DFT results

1. AgCl6KRe (P312, #149): r2SCANh largest local magnetic moment (spin contribution) 2.567 Bohr magnetons
2. grattarolaite (Fe3PO7) (R3m): GGA-PBEsol (remark: not the ground state) largest local magnetic moment (spin contribution) 4.045 Bohr magnetons; vs measured: ordered moment = 4.14 μB (rhombohedral, for Fe, neutron powder diffraction)
3. KRuO3 (P21/c): BEEF-vdW largest local magnetic moment (spin contribution) 0.622 Bohr magnetons
4. O5Ta2 (Cmcm, #63), neutral vacancy on the Ta sublattice (VTa), 42-site supercell: r²SCAN largest local magnetic moment (spin contribution) 0.508 Bohr magnetons
5. O2U (Fm-3m, #225): PBEsol+U largest local magnetic moment (spin contribution) 1.790 Bohr magnetons; vs measured: ordered moment = 1.74 μB (fluorite, for U, 5 K)
6. orthorhombic Cu2GeMnS4: LDA largest local magnetic moment (spin contribution) 3.995 Bohr magnetons; vs measured: ordered moment = 4.3 μB (for Mn, neutron diffraction)
7. CoMoNbTi (F-43m, #216): r²SCAN (remark: doubtful) largest local magnetic moment (spin contribution) 0.965 Bohr magnetons
8. cubic double perovskite Ba2O6UZn, vanadium-on-U substitution, 1 out of 4: GAM largest local magnetic moment (spin contribution) 0.044 Bohr magnetons
9. CrLaS3 (Pnma, #62): BEEF-vdW largest local magnetic moment (spin contribution) 2.921 Bohr magnetons
10. EuHBr (P4/nmm): r2SCAN+SOC largest local magnetic moment (spin contribution) 6.560 Bohr magnetons, max. abs. orbital moment on a single atom 0.083 Bohr magnetons
11. FeLiNbSn (F-43m, #216), (1 1 0)-oriented surface, t_film = 6.5 Å: r2SCAN+rVV10 largest local magnetic moment (spin contribution) 2.433 Bohr magnetons
12. 1T-PtS2 (P-3m1, #164), vanadium-on-Pt substitution, 16.7% V doping: r2SCAN+D3(BJ) largest local magnetic moment (spin contribution) 1.489 Bohr magnetons
13. Al2O5V (Cmcm, #63): r²SCAN largest local magnetic moment (spin contribution) 0.844 Bohr magnetons
14. rock-salt SnTe (Fm-3m), Re substituting for Sn, 1 in 16: r²SCAN largest local magnetic moment (spin contribution) 0.752 Bohr magnetons
15. Ba2CoO6U (Fm-3m, #225): HSE largest local magnetic moment (spin contribution) 2.645 Bohr magnetons
16. MnO2, (001)-oriented film, slab thickness of about 10 Å: GGA-PBEsol (remark: not the ground state) largest local magnetic moment (spin contribution) 2.591 Bohr magnetons
17. Al4In2P5Sb (P3m1, #156), neutral interstitial Cu (Cu_i), 36-site supercell: r²SCAN largest local magnetic moment (spin contribution) 0.085 Bohr magnetons
18. double perovskite CoMnO6Y2, (0 1 0)-oriented surface, t_film = 11.1 Å: r2SCAN+rVV10 largest local magnetic moment (spin contribution) 2.731 Bohr magnetons
19. C2Mo3N2Ti (P3m1, #156), neutral vacancy on the Mo sublattice (VMo) (site 1 of 3), 32-site supercell: HSE largest local magnetic moment (spin contribution) 0.635 Bohr magnetons
20. Ca3MnN3 (Cmcm): r²SCAN largest local magnetic moment (spin contribution) 1.664 Bohr magnetons
21. Hf2O8TaTi (C222, #21): HSE largest local magnetic moment (spin contribution) 0.883 Bohr magnetons
22. Br4Cs2F2V (I4/mmm, #139): HSE largest local magnetic moment (spin contribution) 1.004 Bohr magnetons
23. AtCl5La2 (Pm, #6), neutral vacancy on the La sublattice (VLa) (next to 1 At and 8 Cl), 32-site supercell: GGA-PBEsol largest local magnetic moment (spin contribution) 0.749 Bohr magnetons
24. La2MnNiO6 (P2_1/c, #14), (0 1 0)-oriented surface, t_film = 10.8 Å: HSE largest local magnetic moment (spin contribution) 2.808 Bohr magnetons
25. Co3Cu2Ni (P-6m2, #187), (11-20)-oriented surface, t_film = 4.9 Å: HISS largest local magnetic moment (spin contribution) 1.994 Bohr magnetons
26. MnO8Pt3 (R-3m, #166), freestanding sheet, 2 monolayers: r2SCAN+rVV10 (remark: not the ground state) largest local magnetic moment (spin contribution) 2.774 Bohr magnetons
27. Li2MgO4Ru (P2/m, #10): OFR2 largest local magnetic moment (spin contribution) 1.431 Bohr magnetons
28. Cs2NiP2S6 (P21/c): vdW-DF2 largest local magnetic moment (spin contribution) 1.255 Bohr magnetons
29. MnSe3Sn4Te2 (Cm, #8): OFR2 largest local magnetic moment (spin contribution) 4.352 Bohr magnetons
30. Ni2O4Si (Fd-3m, #227): GAM largest local magnetic moment (spin contribution) 1.534 Bohr magnetons; vs measured: Ni2O4Si (Pnma): ordered moment = 2.03 μB (for Ni, 2 K, neutron powder diffraction)
31. LiO6Si2Ti (C2/c, #15), (0 0 1)-oriented surface, t_film = 5.0 Å: HSE largest local magnetic moment (spin contribution) 0.138 Bohr magnetons
32. YBr3, neutral Br vacancy in a sheet, 32-atom cell: GGA-PBEsol (remark: doubtful: the cell's symmetry or starting geometry may have kept it from a lower structure) largest local magnetic moment (spin contribution) 0.119 Bohr magnetons